Simulation summary

Within r2SCAN meta-GGA, Cu2InGaTe4 (space group I-42m) (+0.5% biaxial strain in the (001) plane) is found to have a lattice parameter a of 6.172 angstrom, a c lattice constant of 12.14 angstrom, a crystal density of 5.903 g/cm^3, a ⟨dNN⟩ of 2.622 angstrom, a shortest Te–neighbor distance in the first coordination shell of 2.581 angstrom and a first-shell Te bond distance (max.) of 2.829 angstrom. Within r2SCAN meta-GGA, HfNiP (space group P63/mmc) is found to have a lattice parameter a of 3.704 angstrom, a c lattice constant of 7.242 angstrom, a crystal density of 10.35 g/cm^3 and a ⟨dNN⟩ of 2.359 angstrom. Within r2SCAN meta-GGA, Co4Zn (space group I4/m) (at 4 GPa) is found to have a lattice parameter a of 5.582 angstrom, a c lattice constant of 3.537 angstrom, a crystal density of 9.072 g/cm^3, a ⟨dNN⟩ of 2.457 angstrom, a shortest Zn–neighbor distance in the first coordination shell of 2.502 angstrom and a first-shell Zn bond distance (max.) of 2.516 angstrom. Ba2TlSbO6 (space group I4/m) was studied in HSE06 hybrid DFT, where its lattice parameter a equals 5.901 angstrom, its c lattice constant equals 8.486 angstrom, its crystal density equals 7.831 g/cm^3, its ⟨dNN⟩ equals 2.170 angstrom, its shortest O–neighbor distance in the first coordination shell equals 1.986 angstrom and its first-shell O bond distance (max.) equals 2.224 angstrom. Si7C (space group Pmm2) (-0.8% uniaxial strain along [100]) was studied in r2SCAN meta-GGA, where its lattice parameter a equals 3.606 angstrom, its cell parameter along the b axis equals 7.358 angstrom, its c lattice constant equals 5.179 angstrom, its crystal density equals 2.521 g/cm^3, its ⟨dNN⟩ equals 2.135 angstrom and its shortest Si–neighbor distance in the first coordination shell equals 1.936 angstrom. In3Al2N3As2 (space group R3m) (at 1.5 GPa) was studied in r2SCAN meta-GGA, where its lattice parameter a equals 3.641 angstrom, its c lattice constant equals 46.30 angstrom, its crystal density equals 5.532 g/cm^3, its ⟨dNN⟩ equals 2.156 angstrom and its average N-site bond length (4 nearest neighbors) equals 2.157 angstrom. copper(III) fluoride (space group P6322) was studied in r2SCAN meta-GGA, where its lattice parameter a equals 4.692 angstrom, its c lattice constant equals 4.453 angstrom, its crystal density equals 4.716 g/cm^3 and its ⟨dNN⟩ equals 1.882 angstrom. Experimentally, LiTl (Pm-3m) has a = 3.431 Å (β-brass type, 300 K). CsCl-type LiTl was studied in DFT (PBEsol), where its lattice parameter a equals 3.418 angstrom, its crystal density equals 8.786 g/cm^3 and its ⟨dNN⟩ equals 2.960 angstrom. Within HSE06 hybrid DFT, Sr2BiBr (space group R-3m) is found to have a lattice parameter a of 4.864 angstrom, a c lattice constant of 22.46 angstrom, a crystal density of 5.025 g/cm^3, a ⟨dNN⟩ of 3.331 angstrom and an average distance from Br to its 6 nearest neighbors of 3.471 angstrom. Within r2SCAN meta-GGA, Ca3W2N6 (space group I4/mmm) is found to have a lattice parameter a of 3.885 angstrom, a c lattice constant of 19.68 angstrom, a crystal density of 6.397 g/cm^3, a ⟨dNN⟩ of 2.045 angstrom, a shortest W–neighbor distance in the first coordination shell of 1.806 angstrom and a first-shell W bond distance (max.) of 1.984 angstrom. Experimentally, TiSi2 (Fddd) has a = 4.8, b = 8.268, c = 8.552 Å (diffraction, on the paper's own axes) and a density of 4.07 g/cm³. Within r2SCAN meta-GGA, C54 titanium disilicide (space group Fddd) is found to have a lattice parameter a of 4.776 angstrom, a cell parameter along the b axis of 8.225 angstrom, a c lattice constant of 8.528 angstrom, a crystal density of 4.125 g/cm^3, a ⟨dNN⟩ of 2.529 angstrom and a shortest Ti–neighbor distance in the first coordination shell of 2.548 angstrom. Cs2Na2STe (space group P4mm) was studied in r2SCAN meta-GGA, where its lattice parameter a equals 5.052 angstrom, its c lattice constant equals 8.306 angstrom, its crystal density equals 3.694 g/cm^3 and its ⟨dNN⟩ equals 3.192 angstrom. Within r2SCAN meta-GGA, ZrSi2CGe2 (space group Imm2) (+3% biaxial strain in the (100) plane) is found to have a lattice parameter a of 3.146 angstrom, a cell parameter along the b axis of 3.999 angstrom, a c lattice constant of 18.68 angstrom, a crystal density of 4.306 g/cm^3, a ⟨dNN⟩ of 2.218 angstrom and a shortest Ge–neighbor distance in the first coordination shell of 2.440 angstrom. Within r2SCAN meta-GGA, HfZrCo2Cd (space group C2) is found to have a lattice parameter a of 6.816 angstrom, a cell parameter along the b axis of 7.332 angstrom, a c lattice constant of 4.248 angstrom, a crystal density of 10.01 g/cm^3, a ⟨dNN⟩ of 2.470 angstrom and an average distance from Cd to its 4 nearest neighbors of 2.630 angstrom. Ir5RhSi4 (space group C2/m) (+3.6% biaxial strain in the (001) plane) was studied in r2SCAN meta-GGA, where its lattice parameter a equals 12.77 angstrom, its cell parameter along the b axis equals 4.131 angstrom, its c lattice constant equals 6.823 angstrom, its crystal density equals 13.19 g/cm^3, its ⟨dNN⟩ equals 2.419 angstrom and its shortest Ir–neighbor distance in the first coordination shell equals 2.385 angstrom. Within r2SCAN meta-GGA, SiGe4C (space group I-4m2) (at 3 GPa) is found to have a lattice parameter a of 3.679 angstrom, a c lattice constant of 15.82 angstrom, a crystal density of 5.129 g/cm^3, a ⟨dNN⟩ of 2.219 angstrom and an average Si-site bond length (4 nearest neighbors) of 2.320 angstrom.